We ran DFT-PBEsol on In6Se5 in C2/m and found that its VRH shear modulus G is 6.76 GPa, its E_Hill is 19.25 GPa, its ν (Hill average) is 0.425, its longitudinal acoustic velocity (polycrystalline average) is 2.836 km/s, its polycrystalline transverse sound velocity is 1.027 km/s and its elastic-constant Debye temperature T_D is 117.9 K. We ran rVV10 on CO2 phase III and found that its VRH shear modulus G is 4.78 GPa, its E_Hill is 12.41 GPa, its energy per atom referenced to the Pnma structure is -3.66 meV per atom and its ν (Hill average) is 0.298. As measured, CO2 (Pa-3) has a Poisson's ratio of 0.26 (80 K). As measured, CO2 (solid, Pa-3) has a Young's modulus of 13.12 GPa (80 K). We ran rVV10 on C16H22Br6F2N2Si in P-1 and found that its VRH shear modulus G is 4.30 GPa, its E_Hill is 11.67 GPa and its ν (Hill average) is 0.358. When ScPt6Zn in P4/mmm is calculated with SevenNet-l3i5 (machine-learned potential), the VRH shear modulus G is 64.95 GPa, the E_Hill is 176.1 GPa, the C11 is 265.6 GPa, the C12 is 173.5 GPa, the C13 is 170.5 GPa and the C33 is 267.5 GPa.